Benchmark for K3AlAs2 (P-1)

Volume. In the lab it is 31.57 Å³/atom (diffraction). Calculations give 30.85 Å³/atom with r2SCAN+rVV10.